Volume, by material and method

Ba3V4O13 (C2/c): expt.: 16.68 Å³/atom (diffraction) | calculated: revPBE+D3 17.04 Å³/atom; r²SCANh 16.8 Å³/atom; HSEsol 16.45 Å³/atom; HSE06 17.14 Å³/atom; PBEsol 16.6 Å³/atom; r²SCAN0 16.69 Å³/atom; r2SCAN 16.88 Å³/atom; PBE0 17.12 Å³/atom
C2O3F6 (P-1): expt.: 12.73 Å³/atom (diffraction) | calculated: HSE06+D3(BJ) 13.61 Å³/atom; r²SCAN+D3(BJ) 12.19 Å³/atom; rVV10 12.1 Å³/atom; r²SCAN+rVV10 11.54 Å³/atom; PET-OMat-S+D3(BJ) (machine-learned potential) 13.13 Å³/atom
LiCeGe2 (Pnma): expt.: 20.87 Å³/atom (200 K, diffraction) | calculated: r2SCAN 20.99 Å³/atom
C12H12O4 (C2/m): expt.: 9.20 Å³/atom (293 K, diffraction) | calculated: HSE06+D3(BJ) 8.9 Å³/atom; LDA 7.902 Å³/atom; r²SCAN+D4 8.605 Å³/atom; rVV10 8.517 Å³/atom; optB88-vdW 8.493 Å³/atom; r²SCAN+D3(BJ) 8.544 Å³/atom; SCAN+rVV10 8.232 Å³/atom; r²SCAN+rVV10 8.59 Å³/atom
BaCa(CO3)2 (P321): expt.: 13.41 Å³/atom (diffraction) | calculated: r²SCAN+rVV10 13.11 Å³/atom; PBE0 13.49 Å³/atom; r2SCAN 13.35 Å³/atom; HSE06 13.51 Å³/atom
C4H6N6O6 (P-1): expt.: 10.19 Å³/atom (296 K, diffraction) | calculated: r²SCAN+rVV10 9.14 Å³/atom
NaZn2(SeO3)2(OH) (Pnma): expt.: 12.97 Å³/atom (298 K, diffraction) | calculated: r2SCAN 12.89 Å³/atom
Np3Te4 (I-43d): expt.: 29.71 Å³/atom (diffraction) | calculated: r2SCAN 30.65 Å³/atom; r²SCAN+rVV10 30.1 Å³/atom; PBEsol 27.21 Å³/atom; MACE-MPA-0 (machine-learned potential) 28.6 Å³/atom; LDA 26.45 Å³/atom